{"formula": "MgTi5", "sg": "P-6m2, hexagonal", "case": "neutral vacancy on the titanium sublattice (V_Ti) (site 2 of 3), 24-site supercell, μ_Ti at the Ti-rich limit", "xc": "DFT-r2SCAN", "E_f [eV]": 2.56}
{"formula": "GaP", "sg": "R-3m, rhombohedral", "case": "(0001) face, film 6.4 angstroms in thickness", "xc": "DFT-r2SCAN", "VBM depth below vacuum [eV]": 5.00, "experimental value": "GaP (F-43m): ionisation energy = 6.01 eV"}
{"formula": "Ba2InGaO5", "sg": "Ima2, orthorhombic", "case": "gallium-site mercury (Hg_Ga), 1 in every 4 substituted", "xc": "rMS-RPBEl", "remark": "doubtful: the moment doesn't fit the electron count, so bands are partly filled on this k-mesh", "total magnetic moment per cell [Bohr magnetons]": 0.778, "largest on-site spin moment [Bohr magnetons]": 0.099}
{"formula": "ScAgZn2", "sg": "F-43m, cubic", "case": "(110) face, film 6.8 angstroms in thickness", "xc": "HSE03", "electron work function [eV]": 3.99}
{"formula": "Y2NiAs2", "sg": "P63/mmc, hexagonal", "case": "yttrium-site scandium (Sc_Y), 1 in every 12 substituted", "xc": "DFT-PBEsol", "substitutional energy [eV]": 0.35}
{"formula": "MnFeGe", "sg": "P-62m, hexagonal", "case": "neutral vacancy on the manganese sublattice (V_Mn), 27-atom cell, chemical potentials of the pure elements", "xc": "DFT-HSE06", "remark": "doubtful: it includes the strain energy of another functional's geometry", "E_f [eV]": 0.37}
{"formula": "Na3CoO2", "sg": "P42/mnm, tetragonal", "xc": "r2SCAN+rVV10", "largest on-site spin moment [Bohr magnetons]": 1.757}
{"formula": "NbMo2Al8", "sg": "C2/m, monoclinic", "case": "(100) face, film 9.1 angstroms in thickness", "xc": "DFT-HSE06", "computed band gap [eV]": 0.00}
{"formula": "Ag2Al", "sg": "P4/nmm, tetragonal", "case": "(100) face, film 7.1 angstroms in thickness", "xc": "DFT-PBEsol", "γ_surf [J/m^2]": 1.16}
{"formula": "hcp Ni", "sg": "P63/mmc, hexagonal", "xc": "DFT-PBEsol", "mean density of states in a window of roughly ±0.2 eV centred on EF [states/eV per atom]": 1.998, "average vF [10⁵ m/s]": 1.970, "spin polarisation in the vicinity of the Fermi level [%]": -83.21, "largest on-site spin moment [Bohr magnetons]": 0.643, "experimental value": "Ni (Fm-3m): ordered moment = 0.62 μB (for Ni, neutron scattering)"}
{"formula": "Cd2Zn4STe5", "sg": "P1, triclinic", "case": "zinc-site lithium (Li_Zn) (site 2 of 4), 1 in every 8 substituted", "xc": "DFT-PBEsol", "substitutional energy [eV]": -0.11}
{"formula": "La2ZnIn", "sg": "P4/mmm, tetragonal", "case": "neutral indium on the zinc site (In_Zn), 32-atom cell, chemical potentials of the pure elements", "xc": "DFT-PBEsol", "E_f [eV]": -0.37}
{"formula": "Ba3Pd2Cu2", "sg": "C2/m", "case": "(010) surface, 10.9 Å film", "xc": "DFT-PBEsol", "mean density of states in a window of roughly ±0.2 eV centred on EF [states/eV per atom]": 0.531}
{"formula": "Ir8Rh", "case": "(100)-oriented film, thickness ≈ 8 Å, indexed as {110} in the underlying cubic cell, Ni substituted for the outermost Ir", "xc": "DFT-PBEsol", "average nearest-neighbor distance [angstrom]": 2.479, "vertical height h between the lowest and highest atoms [angstrom]": 6.199, "nearest-neighbor distance between a substituted site and the rest of the film [angstrom]": 2.434}
{"formula": "AuTlSb", "sg": "Pna21", "case": "neutral Au vacancy (site 2 of 2), 24-atom cell, from the pure elements", "xc": "rev-vdW-DF2", "remark": "doubtful: it includes the strain energy of another functional's geometry", "E_f [eV]": 0.41}
{"formula": "Pb4S2SeTe", "sg": "P-1, triclinic", "case": "tellurium-site iodine (I_Te), 1 in every 4 substituted", "xc": "r2SCAN+SOC", "remark": "doubtful: it includes the strain energy of another functional's geometry", "substitutional energy [eV]": -0.17}